When rhombohedral ScNaTe2 (No. 160) (on the lattice of ScAgTe2) is calculated with HSE, the calculated energy gap is 1.80 eV. Experimentally, unstrained ScNaTe2 (R-3m) has a band gap of 1.2 eV (powder, optical absorption).